C36 MgNi2 (P63/mmc): theory against experiment

Volume. Measurements give 13.29 Å³/atom (diffraction). Calculations give 12.67 Å³/atom with r2SCAN+rVV10 and 12.78 Å³/atom with r2SCAN.

Formation energy. In the lab it is -55.26 kJ/mol, or -0.1909 eV/atom (formation enthalpy, calorimetry), -55.3 kJ/mol, or -0.191 eV/atom (formation enthalpy, MgNi2 type (C36), 298 K), -53.09 kJ/mol, or -0.1834 eV/atom (formation enthalpy, calorimetry) and -13.5 kcal/mol, or -0.195 eV/atom (formation enthalpy, 298 K). Calculations give -0.167 eV/atom with r2SCAN and -0.148 eV/atom with r2SCAN+rVV10.